{"formula": "PtPdAgIn", "sg": "Pmmm", "xc": "HSE06", "DOS near E_F (about ±0.2 eV) [states/eV per atom]": 0.184, "Fermi velocity averaged over the Fermi surface [10⁵ m/s]": 6.807, "G_VRH [GPa]": 55.74, "VRH-averaged elastic modulus E [GPa]": 148.6, "Voigt-Reuss-Hill Poisson ratio ν_VRH": 0.333, "polycrystalline longitudinal elastic wave velocity v_l [km/s]": 4.130}
{"formula": "V2MgS5O", "sg": "Cm, monoclinic", "xc": "r2SCAN", "ρ_calc [g/cm³]": 2.750, "average nearest-neighbor distance [Å]": 2.127, "lattice constant a [Å]": 12.28, "b lattice parameter [Å]": 3.704, "c lattice constant [Å]": 8.298, "β (conventional cell) [deg]": 104.5}
{"formula": "Cu2O", "sg": "Pn-3m", "case": "+2.25% uniaxial strain along [111]", "xc": "PBEsol", "strain energy E_s [meV atom⁻¹]": 0.214, "σ (uniaxial, tension positive) [GPa]": 0.234}
{"formula": "SnHfSr2O6", "sg": "C2/m, monoclinic", "xc": "LDA", "average volume per atom [Å³ per atom]": 13}
{"formula": "15R-ZnS", "sg": "R3m", "case": "-3% uniaxial strain along [1-100]", "xc": "Stillinger-Weber (force field)", "average volume per atom [Å³ per atom]": 20, "experiment": "unstrained ZnS (15-layer polytype, R3m): volume 19.85 Å³/atom (diffraction)"}
{"formula": "RuTi", "sg": "P4/mmm, tetragonal", "xc": "TPSS", "ΔH_f [eV per atom]": -0.8, "experiment": "RuTi (Pm-3m): formation enthalpy -154 kJ/mol (by calorimetry)"}
{"formula": "SrScAg2", "sg": "P4/mmm", "xc": "PBEsol+SOC", "remark": "doubtful: the average over energy may be far from the value at the Fermi level itself, and can even change the other way", "DOS near E_F (about ±0.2 eV) [states/eV per atom]": 0.830}
{"formula": "SrGeNb2O8", "sg": "C2/m", "case": "-3% biaxial strain in the (001) plane, other dimensions held", "xc": "PET-OMAD-S (machine-learned potential)", "frequency of the lowest Γ-point optical mode (negative values denote imaginary frequencies) [cm-1]": 28.72}
{"formula": "InCu2", "sg": "Cmcm, orthorhombic", "case": "biaxial ε_∥ = +1.5%, (001) plane", "xc": "HSE06", "frequency of the lowest Γ-point optical mode (negative values denote imaginary frequencies) [cm-1]": 67.35}
{"formula": "Sr5BaO6", "sg": "P-62m, hexagonal", "xc": "r²SCAN+D3(BJ)", "ε(0)": 14}
{"formula": "BiPbAu", "sg": "P3m1, trigonal", "xc": "r2SCAN", "remark": "doubtful: it relaxed to a cell whose proportions differ from the given one's by over 8%; without LO-TO splitting", "maximum zone-center phonon frequency (no LO-TO splitting) [cm-1]": 118}
{"formula": "Ti3S2Te4", "sg": "P3m1, trigonal", "case": "at 2 GPa", "xc": "rVV10", "remark": "doubtful: the average over energy may be far from the value at the Fermi level itself, and can even change the other way", "DOS near E_F (about ±0.2 eV) [states/eV per atom]": 0.500}